{"compound": "CoPS", "space_group": "P213", "method": "r2SCAN+rVV10", "volume [Å³/atom]": 13.1}
{"compound": "LaFe₂H₆", "space_group": "#191", "method": "r²SCAN", "largest atomic moment [μB]": 2.09, "magnetisation [T]": 0.00, "size of the spin polarisation at Fermi level [%]": 0.00, "lead of parallel spins over the best other order [meV per magnetic atom]": -27}
{"compound": "ScOs2Si2", "space_group": "I4/mmm", "method": "r²SCAN", "density [g/cm³]": 10.08, "energy above competing phases [meV/atom]": 48, "cohesive energy [eV/atom]": 6.55, "states at Fermi level [per eV per atom]": 0.58}
{"compound": "CsK₂Ag₃As₂", "space_group": "#166", "method": "HSE06", "calculated band gap [eV]": 1.65}
{"compound": "Tc₂Co₃Al", "space_group": "#65", "method": "r²SCAN", "volume [Å³/atom]": 12.6}
{"compound": "Pt₂SnSb₂Te", "space_group": "#4", "system": "spin-unpolarized", "method": "r²SCAN", "density [g/cm³]": 10.53, "cohesive energy [eV/atom]": 4.21, "states at Fermi level [per eV per atom]": 0.02}
{"compound": "TaNbO₄", "space_group": "#12", "system": "(001) face", "method": "r²SCAN", "ionization energy [eV]": 5.51}
{"compound": "LiNbO3-type lithium tantalate", "system": "ion: Mn4+", "method": "a hybrid's calculation of manganese's light (HSE06 ΔSCF on r2SCAN+U's structure, scaled to measurement)", "energy of Mn⁴⁺'s ²E line [eV]": 1.79}
{"compound": "K₂BH₄", "space_group": "#11", "method": "r²SCAN", "net magnetic moment [μB/atom]": 0.00}
{"compound": "Ti4CN", "space_group": "P21/c", "system": "(11-1) surface", "method": "r²SCAN", "work function [eV]": 3.52}
{"compound": "La₅AgS₈", "space_group": "#82", "system": "(100) face", "method": "r²SCAN", "surface energy [J/m2]": 0.81}
{"compound": "Ca₄ZnO₅", "space_group": "#12", "method": "r²SCAN", "volume [Å³/atom]": 12.9}
{"compound": "Lu₅Si₃", "space_group": "#193", "method": "r²SCAN", "formation energy [eV/atom]": -0.76}
{"compound": "MnFe3Al4", "space_group": "I4/mmm", "method": "r²SCAN", "net magnetic moment [μB/atom]": 0.71}
{"compound": "Co4ZnSi3", "space_group": "R3", "method": "the RPA on formation and cohesion (on r2SCAN's orbitals)", "cohesive energy by the RPA [eV per atom]": 4.23}
{"compound": "Zr₄Cr₄Si₇", "space_group": "#139", "system": "spin-unpolarized", "method": "r²SCAN", "shear modulus [GPa]": 116, "Young's modulus [GPa]": 287}
{"compound": "MoO3", "space_group": "P4/nmm", "method": "r2SCAN+U", "calculated least direct gap [eV]": 0.30, "expt.": "MoO3 (orthorhombic alpha-MoO3, Pnma): smallest direct gap 3.2 eV (nanostructure, diffuse reflectance spectroscopy)"}
{"compound": "Ba₂Te₃", "space_group": "#2", "method": "r2SCAN+rVV10", "net magnetic moment [μB/atom]": 0.00}
{"compound": "Sc3AlO6", "space_group": "R-3", "method": "PBEsol", "formation energy [eV/atom]": -3.51}
{"compound": "half-Heusler ScRhTe", "method": "r2SCAN+rVV10", "density [g/cm³]": 7.47, "energy above competing phases [meV/atom]": -77, "cohesive energy [eV/atom]": 5.35}
{"compound": "CrWTe₄", "space_group": "#187", "method": "r2SCAN+rVV10", "formation energy [eV/atom]": -0.15}
{"compound": "LiMo₂O₄", "space_group": "#74", "method": "r2SCAN+U+rVV10", "volume [Å³/atom]": 11.7}
{"compound": "Ag₂Mn₃(P₂O₇)₂", "space_group": "#2", "method": "r2SCAN+U", "net magnetic moment [μB/atom]": 0.00}
{"compound": "Mg₂Ni₇", "space_group": "#12", "system": "(001) face", "method": "r²SCAN", "surface energy [J/m2]": 1.87}
{"compound": "TiSe3", "space_group": "P21/m", "method": "optB86b-vdW", "exfoliation energy [meV/Å²]": 25.9, "depth of a free layer's highest filled level below the vacuum's [eV]": 5.07, "net moment of a free layer [μB per nm²]": 0, "calculated excess of a free layer's band gap over the crystal's [eV]": 0.00, "step in the vacuum level across a free layer [eV]": 0.00}
{"compound": "AgInI4", "space_group": "I-4", "method": "r2SCAN+rVV10", "net magnetic moment [μB/atom]": 0.00}
{"compound": "LaNiAs₂", "space_group": "#11", "system": "spin-unpolarized", "method": "r²SCAN", "density [g/cm³]": 6.99, "cohesive energy [eV/atom]": 4.58, "states at Fermi level [per eV per atom]": 0.816}
{"compound": "NaCl-type gallium nitride", "method": "r²SCAN", "relative energy of the zinc-blende form [meV per atom]": -468}
{"compound": "ScZn₃", "space_group": "#194", "method": "r2SCAN+rVV10", "formation energy [eV/atom]": -0.33}
{"compound": "Co3Ni", "space_group": "P63/mmc", "method": "PBEsol+DMFT at 600 K with a fixed double counting", "magnetic ions' share of the states at the poorer edge of the gap by DMFT, taken as 0 if there is no gap or a wide band sets it [%]": 0.00, "mean lasting moment of the Co atoms by DMFT [μB]": 0.87}
{"compound": "SrSm₃Mn₄O₁₂", "space_group": "#6", "method": "r²SCAN", "remark": "4f moments left out", "largest atomic moment [μB]": 3.20, "magnetisation [T]": 0.77, "size of the spin polarisation at Fermi level [%]": 100, "lead of parallel spins over the best other order [meV per magnetic atom]": 68}
{"compound": "B1 indium phosphide", "method": "r²SCAN", "formation energy [eV/atom]": -0.10, "expt.": "InP (F-43m): formation enthalpy -88.7 kJ/mol (298 K)"}